{"formula": "Sr₄Mg₃(110)", "sg": "#139", "case": "film thickness 8.6 Å", "xc": "LDA", "density of electronic states g(E) within roughly 0.2 eV on either side of the Fermi level [states/eV per atom]": 0.855}
{"formula": "ScPdGa(11-20)", "sg": "#187", "case": "film thickness 13.1 Å", "xc": "GGA-PBEsol", "density of electronic states g(E) within roughly 0.2 eV on either side of the Fermi level [states/eV per atom]": 0.711}
{"formula": "hexagonal perovskite RbCoCl₃", "xc": "GGA-PBEsol", "density of electronic states g(E) within roughly 0.2 eV on either side of the Fermi level [states/eV per atom]": 0.861, "spin polarisation near the Fermi level [%]": -94.96, "largest local magnetic moment (spin contribution) [Bohr magnetons]": 2.456, "observed": "ordered moment 3.19 μB (for Co, 1.5 K, neutron powder diffraction)"}
{"formula": "Ta3W2Mo", "sg": "P2/m", "case": "(100) surface, 11.2 Å film", "xc": "vdW-DF3-opt2", "density of electronic states g(E) within roughly 0.2 eV on either side of the Fermi level [states/eV per atom]": 0.929}
{"formula": "Fe₃Pt₂Ni(110)", "sg": "#123", "case": "film thickness 7.5 Å", "xc": "LDA", "density of electronic states g(E) within roughly 0.2 eV on either side of the Fermi level [states/eV per atom]": 1.080, "spin polarisation near the Fermi level [%]": -60.23, "largest local magnetic moment (spin contribution) [Bohr magnetons]": 3.067}
{"formula": "BaSr₂Pd(001)", "sg": "#63", "case": "film thickness 15.5 Å", "xc": "WC", "density of electronic states g(E) within roughly 0.2 eV on either side of the Fermi level [states/eV per atom]": 0.736}
{"formula": "Ca₂Pd₃", "case": "slab model of the (110) surface, approximately 9 Å thick, with Sr on the outermost Ca sites", "xc": "r²SCAN", "density of electronic states g(E) within roughly 0.2 eV on either side of the Fermi level [states/eV per atom]": 0.389}
{"formula": "BaPd₂SnSb(010)", "sg": "#11", "case": "film thickness 9.3 Å", "xc": "HSE06", "remark": "doubtful", "density of electronic states g(E) within roughly 0.2 eV on either side of the Fermi level [states/eV per atom]": 0.544}
{"formula": "Y₂SbTe(11-20)", "sg": "#166", "case": "film thickness 4.3 Å", "xc": "r²SCAN", "density of electronic states g(E) within roughly 0.2 eV on either side of the Fermi level [states/eV per atom]": 0.721}
{"formula": "TiPt₈", "case": "slab model of the (100) surface, approximately 8 Å thick, with Rh on the outermost Pt sites", "xc": "GGA-PBEsol", "density of electronic states g(E) within roughly 0.2 eV on either side of the Fermi level [states/eV per atom]": 1.514}
{"formula": "YWC₂(110)", "sg": "#62", "case": "film thickness 4.3 Å", "xc": "HSE12s+SOC", "density of electronic states g(E) within roughly 0.2 eV on either side of the Fermi level [states/eV per atom]": 0.226}
{"formula": "Sc₂TiZn₆(10-10)", "sg": "#191", "case": "film thickness 12.8 Å", "xc": "HSE06", "density of electronic states g(E) within roughly 0.2 eV on either side of the Fermi level [states/eV per atom]": 0.396, "spin polarisation near the Fermi level [%]": -13.69, "largest local magnetic moment (spin contribution) [Bohr magnetons]": 1.226}